{"formula": "TlGeI3", "sg": "Pm-3m", "xc": "r²SCAN", "hole mass (harmonic mean over directions) [m_e]": 0.029}
{"formula": "Mo (molybdenum)", "xc": "GGA-PBE", "density of states within about 0.2 eV of the Fermi level [states/eV per atom]": 0.620, "mean Fermi velocity [10⁵ m/s]": 7.938}
{"formula": "SiZr2GeO8", "sg": "Pmm2, no. 25", "xc": "GGA-PBE", "remark": "doubtful: it includes the strain energy of another functional's geometry", "energy of formation [eV/atom]": -2.40}
{"formula": "Cu6SeS5", "sg": "Cm, no. 8", "xc": "AM05", "volume [Å³/atom]": 16.8}
{"formula": "CdZn3S4", "sg": "Amm2", "xc": "PW91", "hole mass (harmonic mean over directions) [m_e]": 0.487}
{"formula": "CaCu3Ti4O12 (calcium copper titanate)", "sg": "Im-3, no. 204", "case": "+0.75% biaxial strain parallel to (001)", "xc": "GGA-PBE", "largest spin moment on one atom [μB]": 0.559, "energy relative to the unstrained cell [meV/atom]": 1.312, "mean in-plane stress, positive in tension [GPa]": 3.010, "lab value": "unstrained CaCu3Ti4O12 (Im-3): ordered moment = 0.796 μB (for Cu, 2 K, four-circle neutron diffraction)"}
{"formula": "SrEu intermetallic", "sg": "Cmmm, no. 65", "xc": "WC", "net moment [μB/atom]": 0.00}
{"formula": "Cs2AuTlI6 (cesium gold thallium iodide)", "sg": "P4/mmm, no. 123", "case": "pressurized to 2 GPa", "xc": "PET-OMAD-S (machine-learned potential)", "volume [Å³/atom]": 38.1}
{"formula": "HgZnSSe", "sg": "P3m1, no. 156", "case": "under biaxial strain of +1.6% in the (0001) plane, other dimensions fixed", "xc": "GGA-PBEsol", "energy relative to the unstrained cell [meV/atom]": 4.471, "mean in-plane stress, positive in tension [GPa]": 1.935}
{"formula": "Cu2O", "sg": "Pn-3m", "case": "+3% shear strain between [001] and [110]", "xc": "r2SCAN+D4", "mean electron mass [m_e]": 0.91, "lab value": "unstrained Cu2O (Pn-3m): electron mass = 1 m_e"}
{"formula": "BiCuSeO", "sg": "P4/nmm, no. 129", "case": "pressurized to 2.5 GPa", "xc": "r²SCAN", "lattice constant a [Å]": 3.897, "lattice constant c [Å]": 8.890, "density [g/cm³]": 9.041, "mean distance to the nearest neighbour [Å]": 2.403, "shortest distance from Bi to its first shell of neighbours [Å]": 2.319, "longest distance from Bi to its first shell of neighbours [Å]": 2.319, "lab value": "BiCuSeO (ZrCuSiAs type, P4/nmm) at ambient pressure: density = 8.9 g/cm³ (298 K, theoretical density from lattice parameters); BiCuSeO (ZrCuSiAs-type tetragonal, P4/nmm) at ambient pressure: a = 3.921, c = 8.913 Å (powder, XRD refinement)"}
{"formula": "W2MoVS8 (tungsten molybdenum vanadium sulfide)", "sg": "Pmm2, no. 25", "xc": "PBE+D3(BJ)", "lattice constant a [Å]": 3.150, "lattice constant b [Å]": 11.88, "lattice constant c [Å]": 5.463, "density [g/cm³]": 6.261, "mean distance to the nearest neighbour [Å]": 2.378, "shortest distance from Mo to its first shell of neighbours [Å]": 2.384}
{"formula": "Ti3V3GeSi2", "sg": "P-6, no. 174", "xc": "LDA", "density of states within about 0.2 eV of the Fermi level [states/eV per atom]": 1.176, "largest spin moment on one atom [μB]": 0.000}
{"formula": "In4B4As3Sb5", "sg": "Pmm2", "xc": "PBE+D3", "energy of formation [eV/atom]": 0.33}
{"formula": "GeSi3O8", "sg": "C2", "case": "-1% biaxial strain in the (001) plane", "xc": "GGA-PBE", "volume [Å³/atom]": 15.1}
{"formula": "Na2MgSe2", "sg": "Ibam", "case": "+2.4% uniaxial strain along [001]", "xc": "PBE0", "calculated smallest direct gap [eV]": 3.770}